DFT results

Hg2AuTe2F (P21) by r2SCAN+D4 -> mean atomic volume 26.0 Å3/atom
CePtCu4 (F-43m) by r2SCAN -> mean atomic volume 14.6 Å3/atom
SrAlSn (P-6m2) by r2SCAN -> mean atomic volume 29.3 Å3/atom
MnHfO4 (P2/c) by r2SCAN+U -> mean atomic volume 10.2 Å3/atom
MgFe2Al5 (Pnnm) by r2SCAN -> mean atomic volume 16.0 Å3/atom
BaAu2SiS4 (I222) by HSE06 -> mean atomic volume 25.0 Å3/atom
CoGa3 (P42/mnm) by PBE -> mean atomic volume 15.9 Å3/atom; vs measured: volume = 15.64 Å³/atom (diffraction)
Rb2CuMnF6 (I4/mmm) by r2SCAN+U -> mean atomic volume 14.6 Å3/atom
LaZrGe (I4/mmm), no spin by r2SCAN -> mean atomic volume 25.5 Å3/atom
DyLuS3 (R3) by r2SCAN -> mean atomic volume 25.6 Å3/atom
Ba3Ge7S17 (P1) by HSEsol -> mean atomic volume 24.7 Å3/atom
NaGe2VO6 (C2/c) by r2SCAN+rVV10 -> mean atomic volume 11.4 Å3/atom; vs measured: volume = 11.60 Å³/atom (diffraction)
chlorine monoxide (P-1) by r2SCAN+D4 -> mean atomic volume 19.7 Å3/atom
AuSCl (P21/m) by HSE06+D3 -> mean atomic volume 20.6 Å3/atom
Mn2B (Pnma) by r2SCAN -> mean atomic volume 9.5 Å3/atom; vs measured: Mn2B (I4/mcm): volume = 9.29 Å³/atom (diffraction)
yttrium arsenate (P4/nbm) by r2SCAN -> mean atomic volume 11.6 Å3/atom; vs measured: YAsO4 (I41/amd): volume = 12.40 Å³/atom (diffraction)